Computed values

Formula; Symmetry; Functional; Remark; Result; expt.
hexagonal HfMoN₂; P6̄m2, No. 187; MACE-MPA-0 (machine-learned potential); -; "C44 102.2 GPa; Voigt-Reuss-Hill Poisson ratio ν_VRH 0.305; polycrystalline longitudinal sound velocity 6.270 km s⁻¹; isotropic aggregate VS 3.320 km s⁻¹; Debye temperature derived from elastic moduli 496.2 K"; -
SnIrO4; I41md; DFT-PBEsol; -; "C44 90.17 GPa; Voigt-Reuss-Hill Poisson ratio ν_VRH 0.339; polycrystalline longitudinal sound velocity 6.201 km s⁻¹; isotropic aggregate VS 3.058 km s⁻¹; Debye temperature derived from elastic moduli 453.6 K"; -
Mg2SnSiN4; I-4; PET-MAD-S 1.6 (machine-learned potential); -; C44 135.6 GPa; -
ferroelectric LiTaO3; R3c; DFT-PBE; -; "C44 81.34 GPa; Voigt-Reuss-Hill Poisson ratio ν_VRH 0.223; polycrystalline longitudinal sound velocity 5.639 km s⁻¹; isotropic aggregate VS 3.369 km s⁻¹; Debye temperature derived from elastic moduli 501.7 K"; C44 96 GPa (single crystal, 298 K, constant electric field), Poisson's ratio 0.207 (trigonal, 298 K, Hill average of single-crystal elastic constants), longitudinal speed of sound 6.2 km/s (single crystal), transverse speed of sound 3.514 km/s (trigonal, 298 K, Hill average of single-crystal elastic constants), Debye temperature 504 K (from elastic constants, tantalum-rich crystal)
tetragonal divanadium nitride; I4₁/amd, No. 141; PET-MAD-S 1.6 (machine-learned potential); -; C44 104.0 GPa; -
rhombohedral ordered Si₀.₅Ge₀.₃Sn₀.₂; R3m, No. 160; PET-OMAD-S (machine-learned potential); -; "C44 30.25 GPa; Voigt-Reuss-Hill Poisson ratio ν_VRH 0.276; Vickers hardness HV from an empirical formula 5.300 GPa"; -
hexagonal ordered In₀.₅Ga₀.₅Te; P6̄m2, No. 187; MACE-MPA-0+D3(BJ) (machine-learned potential); -; "C44 7.48 GPa; Voigt-Reuss-Hill Poisson ratio ν_VRH 0.272"; -
rhombohedral LiAg₃O₂; R3̄m, No. 166; DFT-PBE; -; C44 7.42 GPa; -
hexagonal TiTaSi₂; P6̄m2, No. 187; PET-OMAD-S (machine-learned potential); -; "C44 148.7 GPa; Voigt-Reuss-Hill Poisson ratio ν_VRH 0.305"; -
Ni3Al4; R-3m; EAM (force field); doubtful: it relaxed to a cell whose proportions differ from the given one's by over 8%; "C44 34.35 GPa; Voigt-Reuss-Hill Poisson ratio ν_VRH 0.301"; -
ZnSiO3; R32; MACE-MPA-0 (machine-learned potential); -; "C44 78.83 GPa; Voigt-Reuss-Hill Poisson ratio ν_VRH 0.332; polycrystalline longitudinal sound velocity 7.758 km s⁻¹; isotropic aggregate VS 3.895 km s⁻¹; Debye temperature derived from elastic moduli 621.1 K"; -
tetragonal Mo₂Co₂Ni; I4/mmm, No. 139; PET-OMat-S (machine-learned potential); -; "C44 88.55 GPa; Voigt-Reuss-Hill Poisson ratio ν_VRH 0.376; polycrystalline longitudinal sound velocity 5.625 km s⁻¹; isotropic aggregate VS 2.508 km s⁻¹; Debye temperature derived from elastic moduli 360.1 K"; -
rosiaite-type lead metaantimonate; -; DFT-PBE; -; "C44 36.23 GPa; Voigt-Reuss-Hill Poisson ratio ν_VRH 0.300; polycrystalline longitudinal sound velocity 4.757 km s⁻¹; isotropic aggregate VS 2.542 km s⁻¹; Debye temperature derived from elastic moduli 337.6 K"; -
tetragonal CsK₃I₂Br₂; I4/mmm, No. 139; vdW-DF; -; "C44 4.60 GPa; frequency of the highest optical mode at Γ in the computed cell 132.2 cm⁻¹; Voigt-Reuss-Hill Poisson ratio ν_VRH 0.294; polycrystalline longitudinal sound velocity 2.956 km s⁻¹; isotropic aggregate VS 1.596 km s⁻¹; Debye temperature derived from elastic moduli 148.5 K"; -
Fe2CoNi; P4/mmm; DFT-PBE; -; "C44 106.6 GPa; largest on-site spin moment 2.761 Bohr magnetons"; -
hexagonal Ni₂Al₅; P6₃/mmc, No. 194; EAM (force field); doubtful: it relaxed to a cell whose proportions differ from the given one's by over 8%; "C44 26.45 GPa; Voigt-Reuss-Hill Poisson ratio ν_VRH 0.370"; -
rhombohedral magnesium metasilicate; R32, No. 155; rigid-ion Morse (force field); -; "C44 46.14 GPa; frequency of the highest optical mode at Γ in the computed cell 914.4 cm⁻¹; Voigt-Reuss-Hill Poisson ratio ν_VRH 0.343; polycrystalline longitudinal sound velocity 9.272 km s⁻¹; isotropic aggregate VS 4.532 km s⁻¹; Debye temperature derived from elastic moduli 725.8 K"; "MgSiO3 (Pbca): Poisson's ratio 0.215 (295 K, Voigt-Reuss-Hill average of measured elastic constants); MgSiO3 (bridgmanite, Pnma): transverse speed of sound 6.69 km/s; MgSiO3 (enstatite, Pbca): Debye temperature 719 K; MgSiO3 (perovskite, Pnma): longitudinal speed of sound 10.94 km/s (298 K)"
hexagonal MoSiC₂; P6₃mc, No. 186; PET-MAD-S 1.6 (machine-learned potential); -; C44 73.19 GPa; -
rhombohedral ordered Cd₀.₂Zn₀.₈Te; R3m, No. 160; bond-order (force field); -; "C44 20.03 GPa; Voigt-Reuss-Hill Poisson ratio ν_VRH 0.331; polycrystalline longitudinal sound velocity 3.590 km s⁻¹; isotropic aggregate VS 1.806 km s⁻¹; Debye temperature derived from elastic moduli 197.2 K"; -
TaCo2Ag; P4/mmm; MACE-MPA-0 (machine-learned potential); -; C44 119.8 GPa; -
chalcopyrite zinc germanium diphosphide; I4̄2d, No. 122; DFT-PBE; -; C44 61.38 GPa; -
hexagonal ordered W₀.₂₅Mo₀.₇₅N; P6̄m2, No. 187; PET-MAD-S 1.6 (machine-learned potential); -; C44 174.7 GPa; -
rhombohedral Zn₂NCl; R3m, No. 160; PBE+D3(BJ); -; C44 4.27 GPa; -
Zr2N2ClBr; R3m; SevenNet-l3i5+D3(BJ) (machine-learned potential); -; "C44 13.33 GPa; Voigt-Reuss-Hill Poisson ratio ν_VRH 0.303"; -